With DFT-PBEsol, we obtain for MgCdZn8O10 [P3m1] (uniaxially strained by -1% along [1-100]) a cell volume per atom of 12.2 Å³/atom. Calculations on CaAl2ZrO6 [R32] with BLYP yield a computed band gap of 3.73 eV. Calculations on monoclinic ZrO2 [P21/c] with vdW-DF-cx yield a CBM effective mass of 1.40 m_0. When AlP (F-43m) is measured, the electronic permittivity is 7.54. Calculations on wurtzite AlP [P63mc] with DFT-PBEsol yield a lowest zone-centre optic mode frequency (negative when imaginary) of 97.85 cm⁻¹ and an average electronic part of the relative permittivity of 8.406. With DFT-PBEsol, we obtain for Sc3GaN4 [R-3m] a G_Hill of 127.5 GPa, a Hill Young's modulus EH of 319.6 GPa, a C11 of 424.0 GPa, a C12 of 128.1 GPa and a C13 of 101.5 GPa. With DFT-PBE, we obtain for HfZrC2 [R-3m] (+2% biaxial strain in the (0001) plane) a computed band gap of 0.00 eV. Calculations on Ru2Cu [P4/mmm] with DFT-PBEsol yield a density of electronic states g(E) within roughly 0.2 eV on either side of the Fermi level of 1.455 states/eV per atom, a C11 of 332.6 GPa, a C12 of 13.03 GPa, a C13 of 217.1 GPa, a C33 of 336.0 GPa and a C44 of 110.0 GPa. With PBE+U, we obtain for NiSnNb2O8 [C2/m] (-0.5% (001) biaxial strain) a harmonic mean of the directional hole effective masses of 1.458 m_0 and a largest local spin magnetic moment μ_spin of 1.744 Bohr magnetons. With PBE+D3(BJ), we obtain for Sn2WMoS8 [Pmm2] (+3% strain along [100], no Poisson relaxation) a computed band gap of 0.00 eV. As measured, NaGaSi2O6 (clinopyroxene (beta, low-density form), C2/c) has a = 9.544, b = 8.685, c = 5.266 Å (single crystal, 110 K, single-crystal XRD, on the paper's own axes). With DFT-PBE, we obtain for NaGaSi2O6 clinopyroxene (uniaxially strained by +0.75% along [010]) a lattice parameter a of 9.710 Å, a cell parameter along the b axis of 8.897 Å, a lattice parameter c of 5.339 Å, a density ρ of 3.709 g/cm^3, an average nearest-neighbor distance ⟨dNN⟩ of 1.742 Å and a d_min(Ga–first shell) of 1.947 Å. With HSE06@PBE, we obtain for In2Si2O7 [C2/m] (uniaxially strained by -1.2% along [100]) a computed band gap of 4.70 eV. With DFT-PBEsol, we obtain for Li2ClBr [Amm2] a cell volume per atom of 19.5 Å³/atom. With SevenNet-0 (machine-learned potential), we obtain for LaScTa2O8 [Cm] (+0.75% uniaxial strain along [001]) a strain energy of 0.307 meV/atom and a uniaxial stress (tension positive) of 0.931 GPa. Calculations on AlPO4 [I-4] with PBE+D3(BJ)-ATM yield a lowest zone-centre optic mode frequency (negative when imaginary) of 134.4 cm⁻¹. Calculations on La2TaNbO8 [P2] (uniaxially strained by +1% along [001]) with DFT-PBEsol yield a computed Eg (direct) of 3.707 eV. Calculations on Ta3V7C6 [P-62m] with PET-MAD-S 1.6 (machine-learned potential) yield a C44 of 92.97 GPa, a ν_VRH of 0.279, a longitudinal wave velocity of the polycrystalline aggregate of 6.508 km/s, a transverse wave speed cT in a polycrystalline solid of 3.603 km/s and a Debye temperature from elastic constants of 547.2 K. With PBE+D3(BJ), we obtain for SnCdO2 [P4mm] a heat of formation of -1.02 eV/atom. Calculations on Ba4PbZr5O15 [Cmmm] with r2SCAN0 yield a computed band gap of 5.77 eV. With DFT-PBE, we obtain for InAlO3 [Cc] (uniaxially strained by -1.5% along [010]) a strain energy of 1.025 meV/atom and a uniaxial stress (tension positive) of -1.309 GPa. With DFT-r2SCAN, we obtain for Pb3Cd3S2Se4 [P4mm] (+1.6% biaxial strain in the (110) plane) a lattice parameter a of 4.228 Å, a lattice parameter c of 17.67 Å, a density ρ of 7.040 g/cm^3, an average nearest-neighbor distance ⟨dNN⟩ of 2.794 Å, a d_min(Pb–first shell) of 2.805 Å and a (110) out-of-plane strain of -0.462 %. When unstrained ZnO (P63mc) is measured, the band gap is 3.37 eV (300 K). Calculations on ZnO [P42/mnm] (+3% biaxial strain in the (001) plane) with HSE06@PBE yield a computed band gap of 2.42 eV. With PBE+D3(BJ), we obtain for Ba6SnSiO10 [I-42m] a computed Eg (direct) of 1.938 eV. Calculations on Hf3ZrO8 [P-4m2] (+0.8% biaxial strain in the (110) plane) with GLLB-SC yield a computed Eg (direct) of 7.602 eV. With DFT-PBE, we obtain for Pd2Te2SeS [P3m1] (ordered P3m1 structure with 12% unlike-atom pairs) a density of electronic states g(E) within roughly 0.4 eV on either side of the Fermi level of 0.452 states/eV per atom.